Calculated properties

Within HSE06, W$_3$Pt$_2$ in P6$_3$/mmc, #194 is found to have a computed band gap E$_g$ of 0.00 eV.

Within MACE-MPA-0 (machine-learned potential), ZrCdAl$_2$ in P4/mmm, #123 (at the lattice parameters of ZrGaAl$_2$) is found to have a stiffness matrix element C44 of 95.55 GPa, a polycrystalline Poisson's ratio ν (Hill average) of 0.272, a polycrystalline longitudinal sound velocity of 6.696 km/s, a S-wave velocity of the polycrystalline material of 3.750 km/s and an elastic Debye temperature θ$_D$ of 483.5 K.

Sr$_3$PbH$_2$ in Cmcm, #63 (at the lattice parameters of Ca$_3$PbH$_2$) was studied in r2SCAN, where its shear modulus (VRH average) equals 24.60 GPa, its E$_{Hill}$ equals 64.88 GPa, its polycrystalline Poisson's ratio ν (Hill average) equals 0.319, its polycrystalline longitudinal sound velocity equals 3.968 km/s and its S-wave velocity of the polycrystalline material equals 2.047 km/s.

CaMgCu$_2$As$_2$ in P$\bar{3}$m1, #164 was studied in MACE-MPA-0 (machine-learned potential) (remark: without LO-TO splitting), where its ω$_{max}$(Γ) equals 219 cm^-1.

TaW$_3$Se$_8$ in P$\bar{6}$m2, #187 (+0.8% isotropic strain within the (0001) plane) was studied in rev-vdW-DF2, where its volume equals 21.2 Å³/atom.

Within optB88-vdW, SbAsTe$_3$ in P2$_1$/m, #11 is found to have a direction-averaged hole mass m$_h$ (harmonic mean) of 0.510 m_e.

Ca7In3O2 in Cmmm was studied in MACE-MPA-0 (machine-learned potential), where its volume equals 24.3 Å³/atom.

Within MACE-MPA-0 (machine-learned potential), Ge$_4$Te$_3$Se in Pm$\bar{3}$m, #221 is found to have a shear modulus (VRH average) of 32.10 GPa, an E$_{Hill}$ of 79.79 GPa, a stiffness matrix element C11 of 144.8 GPa, a stiffness matrix element C12 of 5.20 GPa, a stiffness matrix element C44 of 17.94 GPa and a polycrystalline Poisson's ratio ν (Hill average) of 0.243.

Within r²SCAN+D3(BJ), HfTaTeSSe$_2$ in C2/m, #12 (-1.6% isotropic strain within the (010) plane) is found to have a computed band gap E$_g$ of 0.00 eV.

Within r2SCAN, ZrV$_2$C in Cmcm, #63 is found to have a density ρ of 6.623 g/cm³, a mean NN distance of 2.281 Å, a unit-cell parameter a of 3.175 Å, a b-axis lattice constant of 9.247 Å, a unit-cell edge length c of 7.005 Å and a ⟨d$_{NN}$⟩ (Zr site, 15-fold coordination) of 2.867 Å.

Within mBEEF, NiMgAs in F-43m (on the lattice of NiZnAs) is found to have a magnetic moment per atom of 0.00 μB per atom.

TaW3C2N2 in Cm (-1.6% uniaxial strain along [001]) was studied in r2SCAN, where its unit-cell parameter a equals 7.632 Å, its b-axis lattice constant equals 2.928 Å, its unit-cell edge length c equals 7.494 Å, its density ρ equals 15.66 g/cm³, its mean NN distance equals 2.173 Å and its minimum first-shell distance around C equals 2.167 Å.

Within r2SCAN, Zn$_3$In$_3$Si$_2$TaO$_{14}$ in P321, #150 is found to have a volume of 12.2 Å³/atom.

Hf$_9$Cd$_3$CN$_2$ in P$\bar{3}$m1, #164 was studied in r2SCAN, where its volume equals 17.7 Å³/atom.

Within LDA, MoCu3Te4 in P-43m is found to have a polycrystalline Poisson's ratio ν (Hill average) of 0.289, a polycrystalline longitudinal sound velocity of 3.109 km/s, a S-wave velocity of the polycrystalline material of 1.694 km/s and an elastic Debye temperature θ$_D$ of 195.4 K.

Within r2SCAN, Sr3Sb2O8 in R-3m (+2% biaxial strain in the (0001) plane, other dimensions held) is found to have a direction-averaged hole mass m$_h$ (harmonic mean) of 2.976 m_e, an energy relative to the unstrained structure of 5.439 meV/atom and a mean in-plane stress (negative in compression) of 2.940 GPa.

Within PET-OMat-S (machine-learned potential), TiCo4Ge3 in I4/mmm (-2.4% biaxial strain in the (001) plane) is found to have an energy relative to the unstrained structure of 2.272 meV/atom and a mean in-plane stress (negative in compression) of -1.219 GPa.

Nb2Co2GeSi in Pmc21 (at 8 GPa) was studied in r2SCAN, where its unit-cell parameter a equals 3.636 Å, its b-axis lattice constant equals 6.986 Å, its unit-cell edge length c equals 6.192 Å, its density ρ equals 8.538 g/cm³, its mean NN distance equals 2.380 Å and its minimum first-shell distance around Nb equals 2.599 Å.

Sr$_3$HfGeO$_7$ in I4mm, #107 was studied in HSE06, where its computed smallest direct gap equals 4.838 eV.

Within AM05, SrPdGa in P$\bar{6}$2m, #189 is found to have a volume of 21.6 Å³/atom.

Within rVV10, Rb2Sc2Bi2S in I4/mmm is found to have a minimum optical phonon frequency ω$_{min}$ at the Γ point (imaginary modes negative) of 49.15 cm^-1.

Within rev-vdW-DF2, H$_2$HgF$_4$ in C2/m, #12 is found to have a unit-cell parameter a of 9.712 Å, a b-axis lattice constant of 4.493 Å, a unit-cell edge length c of 3.883 Å, a density ρ of 5.461 g/cm³, a mean NN distance of 1.276 Å and an angle between the a and c axes of the conventional cell of 91.33 °.

Experimentally, MgO (Fm-3m) at ambient pressure has a volume of 9.35 Å³/atom (300 K, diffraction). CsCl-type MgO (at a pressure of 4 GPa) was studied in PBEsol, where its volume equals 8.9 Å³/atom.

Within PBEsol, Ta$_4$N$_3$ in I4/mmm, #139 is found to have a formation energy per atom of -1.12 eV atom⁻¹.